crystal, symmetry, system, functional, remark, result, expt.
monoclinic As5 Ga6 P1, #5, "(100) facet, 11.9 Å thick film", HSE06, -, theoretical minimum direct energy gap 1.604 eV, -
Hf5Pt3, P63/mcm, "neutral Hf interstitial, 32-atom cell", HSE06, -, electronic DOS in a window of about ±0.4 eV centered on the Fermi energy 0.623 states/eV per atom, -
tetragonal Pt9 V2 Zn1, #123, "neutral Pt vacancy (Vac_{Pt}) (site 3 of 4), supercell size: 48 atoms, reference: pure elements", MACE-MPA-0 (machine-learned potential), -, defect formation enthalpy ΔH_f 1.70 eV, -
Hf2 S6 Ti1, -, "neutral S vacancy (V_{S}) in a sheet, 36 atoms/cell", r2SCAN+D3(BJ), -, E_vac − E_VBM 5.48 eV, -
Cu3NbSeTe3, R3m, "P substituting for Se, 1 in 4", r2SCAN+rVV10, doubtful: it includes the strain energy of another functional's geometry, substitution energy 1.43 eV, -
SrMnCr2O8, P-3, -, PBEsol, not the ground state; doubtful, theoretical widest band gap in the vicinity of the Fermi level 0.904 eV, -
filled skutterudite YFe4P12, -, -, MACE-MPA-0 (machine-learned potential), -, bulk elastic modulus 178 GPa, bulk modulus = 144 GPa (synchrotron powder XRD in diamond anvil cell to 10 GPa)
monoclinic Hf1 O7 Si2 V1, #5, "substitutional F on the O site (F_{O}) (site 1 of 4), 1 in every 21 substituted", PBEsol+DMFT, -, largest paramagnetic-state d-shell local moment at long times 2.936 μ_B; instantaneous d-shell moment (maximum over sites) 3.001 μ_B, -
orthorhombic Mo1 Si1 Ti1, #62, "(001) facet, 12.0 Å thick film", HSE06, doubtful: it includes the strain energy of another functional's geometry, specific surface energy 2.70 J/m2, -
monoclinic ordered Sn0.5Ge0.5S0.125Se0.875, #6, "substitutional Te on the Se site (Te_{Se}) (site 5 of 5), 1 in every 14 substituted", rVV10, -, theoretical widest band gap in the vicinity of the Fermi level 0.626 eV; theoretical HOMO-LUMO energy gap ΔE_HL 0.626 eV, -
Al2 Ga2 Mn3, -, "thin film exposing the (100) face, around 8 Å in thickness, indices relative to the ordered structure's axes, outermost Al exchanged for In", PBEsol, -, electronic DOS in a window of about ±0.2 eV centered on the Fermi energy 0.697 states/eV per atom; spin polarization near E_F -6.39 %; largest single-site spin moment (m_max) 2.960 μ_B, -
FrScSe2, P63/mmc, "Bi substituting for Se, 1 in 16", PBEsol, "doubtful: the moment doesn't fit the electron count, so bands are partly filled on this k-mesh", net μ_spin per cell 0.556 μ_B; largest single-site spin moment (m_max) 0.178 μ_B, -
Ag2 Al1 F5, -, "thin film exposing the (010) face, around 14 Å in thickness, indices relative to the ordered structure's axes, outermost F exchanged for H", HSE06, -, conduction band minimum below the vacuum level 3.99 eV, -
monoclinic As1 Cd6 S2 Se5 Zn2, #6, near pair, r2SCAN, doubtful, net μ_spin per cell 0.222 μ_B; largest single-site spin moment (m_max) 0.059 μ_B; defect–defect interaction energy (negative if attractive) -0.289 eV, -
rhombohedral Ba1 F6 Mo1, #166, "(11-20) facet, 7.5 Å thick film", HISS, -, conduction band minimum below the vacuum level 4.18 eV, -
orthorhombic Ni2 P3 Ti4, #38, -, r2SCAN, -, heat of formation -1.14 eV/atom, -